Computed values

In the lab, BaCu2SnS4 (P3121) shows a band gap of 1.88 eV (UV-vis diffuse reflectance). Calculations on copper barium tin sulfide (BaCu2SnS4) (P3_121) with r²SCANh yield a calculated band gap of 1.54 eV.

With HSE06 hybrid DFT, we obtain for Cu1 Ga5 Te8 (C2) a calculated band gap of 0.83 eV.

With r²SCAN+rVV10, we obtain for Ga4 K2 O7 (P-31m) a calculated band gap of 3.86 eV.

Calculations on HgCrO4 (Cmcm) with r2SCAN meta-GGA yield a calculated band gap of 1.74 eV.

Calculations on Mg3HgSe4 (P-43m) with HSE06 hybrid DFT yield a calculated band gap of 2.33 eV.

With HSE06 hybrid DFT, we obtain for Ni4 O8 Sr1 (R-3m) a calculated band gap of 1.71 eV.

With HSE06 hybrid DFT, we obtain for V15GeP64 (C2) a calculated band gap of 0.64 eV.

Calculations on rhombohedral K2Sn2O3 (R-3m) with HSE06 hybrid DFT yield a calculated band gap of 1.64 eV.

Calculations on Al4 Bi2 O9 (Pbam) with HSE06 hybrid DFT yield a calculated band gap of 4.10 eV.

With HSE06 hybrid DFT, we obtain for Pb5Cu10Hg3Zn2S20 (C2) a calculated band gap of 0.00 eV.

With HSE06 hybrid DFT, we obtain for Cl1 O3 Tb1 Zr1 (C2/m) (remark: 4f levels left out) a calculated band gap of 6.13 eV.

In experiments on Ta2O5 (phase not stated), the band gap is 4.2 eV (300 K). Calculations on B-tantala with G0W0 with spin-orbit coupling yield a calculated band gap of 4.97 eV.

Calculations on Ca7 Cu1 O16 V8 (C2) with HSE06 hybrid DFT yield a calculated band gap of 1.61 eV.

With HSE06 hybrid DFT, we obtain for Ag1 Cu1 Ge1 Te4 Zn1 (I-4) a calculated band gap of 1.01 eV.

Calculations on Ag3 Al8 Cu4 K1 Te16 (I-4) with HSEsol yield a calculated band gap of 2.04 eV.

With HSE06 hybrid DFT, we obtain for Cu8Ga7IrO16 (P1) a calculated band gap of 0.72 eV.

With HSE06 hybrid DFT, we obtain for sodium yttrium sulfate (NaY(SO4)2) (I-4) a calculated band gap of 7.11 eV.

With r2SCAN meta-GGA, we obtain for Al1 Na3 P2 (Ibam) a calculated band gap of 1.87 eV.

Calculations on O5 Sr1 Zn4 (P3m1) with r2SCAN meta-GGA yield a calculated band gap of 0.55 eV.

With r²SCAN+rVV10, we obtain for chalcopyrite CdSnSb2 a calculated band gap of 0.00 eV.

With HSE06 hybrid DFT, we obtain for F40 In1 Mg8 Sb7 (P1) a calculated band gap of 5.45 eV.

With DD-r²SCANH with spin-orbit coupling, we obtain for Ag1 In1 Te4 Zn2 (I-42m) a calculated band gap of 1.44 eV.

Calculations on Ba1 K2 O7 Ta2 (I4/mmm) with HSE06 hybrid DFT yield a calculated band gap of 3.59 eV.

With r²SCAN+D4, we obtain for B15 Ga1 Se16 (Cm) a calculated band gap of 2.06 eV.

Calculations on Al1 Ga3 In28 O48 (P-1) with r2SCAN meta-GGA yield a calculated band gap of 1.74 eV.

With HSE06 hybrid DFT, we obtain for Ba2 Bi1 O6 Tm1 (R-3) (remark: 4f levels left out) a calculated band gap of 3.62 eV.

With HSE06 hybrid DFT, we obtain for Ac3 Ag3 Bi4 (I-43d) a calculated band gap of 0.87 eV.

With DD-r²SCANH with spin-orbit coupling, we obtain for monoclinic fergusonite lutetium niobate a calculated band gap of 6.01 eV.

With B3LYP, we obtain for Ag16GaAl8B7S32 (I-4) a calculated band gap of 3.30 eV.

With r²SCAN+U, we obtain for As2 K1 Mo1 O8 (C2/m) a calculated band gap of 1.41 eV.

With r²SCAN+rVV10, we obtain for Ge2 S1 Te2 (Cmc2_1) a calculated band gap of 0.00 eV.

With r²SCAN+rVV10, we obtain for In2 Rb4 S5 (P-1) a calculated band gap of 2.55 eV.